Computed values

GAM predicts that Bi2O2Se [I4/mmm] (+1% uniaxial strain along [100]) has a volume per atom of 20.3 Å3/atom. When unstrained Bi2O2Se (I4/mmm) is measured, the volume is 18.49 Å³/atom (diffraction). LDA predicts that CrB-type YCo [Cmcm] has a near-Fermi-level density of states (DOS, window half-width ≈ 0.2 eV) of 1.090 states/eV per atom and a mean Fermi speed of 1.724 10⁵ m/s. TPSSh predicts that Mg2CdHgZn2Te6 [P2] (+1.2% biaxial strain in the (001) plane) has a calculated bandgap energy of 0.98 eV. N12 predicts that NaBaSF [P4/nmm] has a ΔEf of -2.30 eV per atom. AM05 gives sodium strontium rhodium fluoride (NaSrRhF6) [P312] a volume per atom of 15.3 Å3/atom. GFN1-xTB (tight binding) predicts that SnSi6C [P3m1] has a min. optical phonon freq. at Γ (imag. as negative) of -35.66 cm-1. HSE06 gives normal spinel magnesium aluminate (-4.5% [111] uniaxial strain) a calculated bandgap energy of 7.13 eV. PET-OMat-S (machine-learned potential) predicts that the Ag-Y-Pd compound AgYPd2 [P4/mmm] has a min. optical phonon freq. at Γ (imag. as negative) of 99.94 cm-1. B3PW91 gives MgSiN2 [Cm] a calculated minimum vertical band gap of 4.214 eV. In the lab, MgSiN2 (Pna21) shows a smallest direct gap of 6.35 eV (film, optical transmittance). r²SCAN+rVV10 gives molybdenum tin oxide (MoSnO4) [P2_13] a calculated minimum vertical band gap of 3.115 eV. r²SCAN gives Cd5Se3Te2 [R3m] a calculated bandgap energy of 0.59 eV. In the lab, CdSe0.6Te0.4 (hexagonal, P63mc) shows a band gap of 1.55 eV (film, optical absorption). SCAN+rVV10 gives MnRuNiAl [F-43m] (+0.75% uniaxial strain along [001]) a volume per atom of 12.5 Å3/atom. r²SCAN predicts that CsRbHgF6 [P3m1] has a ΔEf of -1.95 eV per atom. LDA gives lithium cobalt germanide (LiCo2Ge) [I4/mmm] a volume per atom of 10.3 Å3/atom. Experimentally, LiCo2Ge (Fm-3m) has a volume of 11.41 Å³/atom (diffraction). optPBE-vdW gives GaGe2SbSe5 [P3m1] (with the lattice vectors of ScGe2SbSe5) a near-Fermi-level density of states (DOS, window half-width ≈ 0.2 eV) of 0.302 states/eV per atom. HSE06 predicts that the Zn-Al compound ZnAl [R-3m] (remark: without LO-TO splitting) has a highest phonon wavenumber at q = 0 (without LO–TO splitting) of 298 cm-1. GGA-PBEsol gives AlCoRhNi [Pmmm] (remark: without LO-TO splitting) a highest phonon wavenumber at q = 0 (without LO–TO splitting) of 343 cm-1. HSE06 gives the Rh-Co-Al compound RhCo2Al3 [P4/mmm] a calculated bandgap energy of 0.00 eV. rVV10 predicts that ReWSe3Te [P3m1] has a bulk modulus B0 of 45 GPa. GGA-PBEsol predicts that Sn4PbS2Se3 [Imm2] (pressure: 2 GPa) has a volume per atom of 24.8 Å3/atom. SOGGA predicts that sodium hafnium zirconium nitride (NaHfZrN3) [C2/m] (remark: doubtful: it includes the strain energy of another functional's geometry) has an alloy formation enthalpy from the P-3m1 parent compounds NaHf2N3 and NaZr2N3 of 1.596 meV atom⁻¹. GGA-PBEsol predicts that Al4N2PSb [Pm] has a near-Fermi-level density of states (DOS, window half-width ≈ 0.2 eV) of 0.115 states/eV per atom, a VRH shear modulus G of 46.83 GPa, an isotropic Young's modulus in the Voigt–Reuss–Hill (VRH) scheme of 122.7 GPa, a VRH Poisson's ratio of 0.310, a longitudinal wave speed cL in a polycrystal of 6.761 km s⁻¹ and an aggregate shear-wave velocity VS of 3.548 km s⁻¹. GGA-PBEsol gives the Ag-Ni compound AgNi5 [Cmmm] a lattice parameter a of 3.583 angstrom, a b lattice parameter of 10.69 angstrom, a cell length c of 3.578 angstrom, a calculated density of 9.727 g/cc, a mean nearest-neighbour distance of 2.457 angstrom and a mean Ag–neighbor distance (12 nearest neighbors) of 2.564 angstrom. PET-MAD-S 1.6 (machine-learned potential) gives Na5BrI4 [I4/mmm] a volume per atom of 31.9 Å3/atom. HSE06 predicts that lutetium tantalum selenide (LuTaSe4) [P2/c] has a lattice parameter a of 6.470 angstrom, a b lattice parameter of 6.942 angstrom, a cell length c of 6.725 angstrom, a calculated density of 7.592 g/cc, a mean nearest-neighbour distance of 2.560 angstrom and a conventional unit cell angle β of 103.3 °. GGA-PBEsol predicts that hafnium zirconium lead oxide (HfZr2PbO8) [I-42m] (pressure: 7.5 GPa) (remark: without LO-TO splitting) has a highest phonon wavenumber at q = 0 (without LO–TO splitting) of 686 cm-1. GGA-PBEsol gives Ta2ZnGa3 [R-3m] a ΔEf of -0.15 eV per atom. LDA predicts that Sc2Cu2GeSn [P3m1] has a ΔEf of -0.67 eV per atom. r²SCAN+SOC predicts that barium silver gold antimonide (Ba2AgAu4Sb3) [P-4m2] has a ΔEf of -0.65 eV per atom. SevenNet-0 (machine-learned potential) predicts that Sc2Te3 [P21/m] has a ΔEf of -1.26 eV per atom. OFR2 predicts that In2SbTe [P4/mmm] has a near-Fermi-level density of states (DOS, window half-width ≈ 0.2 eV) of 0.316 states/eV per atom and a mean Fermi speed of 10.27 10⁵ m/s. SevenNet-0 (machine-learned potential) gives gallium niobate [F-43m] (remark: without LO-TO splitting) a highest phonon wavenumber at q = 0 (without LO–TO splitting) of 981 cm-1.